Simulation summary

At the MACE-MPA-0 (machine-learned potential) level, CuGdOSe [#129] (+2.25% uniaxial strain along [100]) shows a volume of 17.4 Å³/atom.

According to DFT (r2SCAN), the potassium silver fluoride KAgF$_2$ [#166] has a volume of 21.1 Å³/atom.

According to hybrid DFT (HSE06), intermetallic Y$_3$CuAl$_3$Sn$_2$ [#189] has a volume of 21.9 Å³/atom.

At the DFT-PBEsol level, intermetallic Y$_2$ZnIn [#123] shows a volume of 23.6 Å³/atom.

According to SevenNet-0 (machine-learned potential), intermetallic PtAl$_3$ [#63] (remark: doubtful: it relaxed to a cell whose proportions differ from the given one's by over 8%) has a volume of 16.0 Å³/atom.

According to r2SCAN+rVV10, the zinc gallium oxide Zn$_3$Ga$_2$O$_6$ [#160] has a volume of 11.0 Å³/atom.

According to DFT (LDA), GaAl3P3Sb [Cm] (-3% uniaxial strain along [010]) has a volume of 21.5 Å³/atom.

According to HSE12s, AlIn$_3$AsSb$_3$ [#156] has a volume of 31.8 Å³/atom.

According to DFT-PBEsol, LuTaS4 [C2/c] (+0.5% uniaxial strain along [001]) has a volume of 20.3 Å³/atom.

According to DFT (LDA), ReSnS$_2$Se$_2$ [#187] has a volume of 20.4 Å³/atom.

According to DFT (r2SCAN), perovskite potassium zinc fluoride [#221] (-1.5% biaxial strain in the (001) plane) has a volume of 13.0 Å³/atom. Experimentally, unstrained KZnF3 (Pm-3m) has a volume of 13.29 Å³/atom (diffraction).

At the DFT-PBEsol level, intermetallic Zr$_3$Al [#59] shows a volume of 20.5 Å³/atom. In the lab, Zr3Al (Pm-3m) shows a volume of 21.18 Å³/atom (diffraction).

At the SOGGA level, RbMg$_4$P$_2$Bi [#166] shows a volume of 26.4 Å³/atom.

At the DFT (LDA) level, BiTeS2 [C2] shows a volume of 27.9 Å³/atom.

At the hybrid DFT (HSE06) level, molybdenum digermanide (MoGe$_2$) [#70] shows a volume of 15.1 Å³/atom. When MoGe2 (Pnma) is measured, the volume is 15.65 Å³/atom (diffraction).

According to r2SCAN+SOC, PtTe2 [P-3m1] has a volume of 26.3 Å³/atom. In experiments on it, the volume is 24.43 Å³/atom (diffraction).

At the DFT (r2SCAN) level, intermetallic Au$_2$Cu$_2$InSn [#107] shows a volume of 17.9 Å³/atom.

According to PET-OMat-S (machine-learned potential), intermetallic SrCaAu$_2$Zn [#44] has a volume of 25.2 Å³/atom.

At the PET-MAD-S 1.6 (machine-learned potential) level, the rubidium sodium fluoride RbNa$_2$F$_3$ [#71] shows a volume of 16.0 Å³/atom.

According to AM05, BaSn2O3 [C2/c] has a volume of 20.9 Å³/atom.

At the MACE-MPA-0 (machine-learned potential) level, intermetallic CaTi$_2$Ir$_2$ [#139] shows a volume of 19.6 Å³/atom.

According to DFT-PBEsol, the lutetium tin nitride Lu$_2$SnN [#166] has a volume of 18.5 Å³/atom.

According to SevenNet-l3i5 (machine-learned potential), intermetallic MgLaSn [#139] has a volume of 29.0 Å³/atom.

At the optB86b-vdW level, intermetallic NiAg$_2$Cu$_3$ [#10] shows a volume of 13.3 Å³/atom.